Computed values

Task: estimate the PBEsol result for Y2GaP3 in P-6m2, hexagonal.
Answer: volume 21 Å³/atom

Q: What does SevenNet-l3i5 (machine-learned potential) give for BaMnSb2 in I4/mmm (+3.6% shear strain between [110] and [001]) (remark: not the ground state)?
A: The energy relative to the unstrained cell is 2.060 meV/atom and the shear stress is 0.592 GPa.

Task: estimate the HSE06 result for a sheet of HfSnSe2S2 (uniaxial strain of +0.8% in the sheet plane, transverse to the shortest primitive vector).
Answer: calculated smallest direct gap 1.082 eV

Q: What does AM05 give for NbP in P63/mmc, hexagonal (initialized in the wurtzite phase)?
A: The bulk modulus is 147 GPa.
In experiments on NbP (I41md), the bulk modulus is 207 GPa (synchrotron XRD in a diamond anvil cell).

Task: estimate the r2SCAN result for ordered Ga1.5Al0.5BN3 in Cm, monoclinic.
Answer: hole mass (harmonic mean over directions) 0.655 m_e

Task: estimate the SevenNet-0 (machine-learned potential) result for In2GeSiO7 in Cm, monoclinic (ε_biax = +2% in the (001) plane).
Answer: energy relative to the unstrained cell 5.122 meV/atom and mean in-plane stress, positive in tension 3.162 GPa

Task: estimate the PBEsol result for ordered Mo0.5W0.5O3 in Amm2, orthorhombic (ε_biax = +1.6% in the (001) plane).
Answer: volume 14 Å³/atom

Q: What does LDA give for ordered Mg0.5Cd0.5SnO2 in P4mm, tetragonal?
A: The mean electron mass is 0.44 m_e.